Computed values

Formula, Space group, Functional, Result, measured
Ac2NTeF, I-4m2, r²SCAN+rVV10 shifted to the HSE06 gap, refractive index at 589 nm (across c) 2.75; refractive index at 589 nm (along c) 2.64, -
Tl2SrPuS4, P2/m, r²SCAN+rVV10 shifted to the HSE06 gap, refractive index at 589 nm (at 50° from c) 2.83; refractive index at 589 nm (along b) 2.89; refractive index at 589 nm (at 32° from a) 3.25, -
K3Dy2TmO6 (potassium dysprosium thulium oxide), C2/m, r²SCAN shifted to the HSE06 gap, refractive index at 589 nm (perpendicular to the ab plane) 1.78; refractive index at 589 nm (along a) 1.86; refractive index at 589 nm (along b) 1.86, -
Na3Nd2TbS6 (sodium neodymium terbium sulfide), C2/m, r²SCAN shifted to the HSE06 gap, refractive index at 589 nm (perpendicular to the ab plane) 2.25; refractive index at 589 nm (along a) 2.40; refractive index at 589 nm (along b) 2.40, -
SrAu2(SO4)4, C2/m, r²SCAN shifted to the HSE06 gap, refractive index at 589 nm (at 21° from a) 1.66; refractive index at 589 nm (at 43° from c) 1.91; refractive index at 589 nm (along b) 1.99, -
RbTlAl2Br8 (rubidium thallium aluminum bromide), R-3, r²SCAN shifted to the HSE06 gap+SOC, refractive index at 589 nm (across c) 1.85; refractive index at 589 nm (along c) 1.84, -
SrI2·6H2O, P321, r²SCAN+rVV10 shifted to the HSE06 gap, refractive index at 589 nm (across c) 1.73; refractive index at 589 nm (along c) 1.67, "refractive index = 1.649 (powder, at 589 nm, in the basal plane, grain immersion in white light), refractive index = 1.632 (powder, at 589 nm, along c, grain immersion in white light)"
Cu2LuGdO2S2, P4mm, r²SCAN shifted to the HSE06 gap, refractive index at 589 nm (across c) 2.72; refractive index at 589 nm (along c) 2.58, -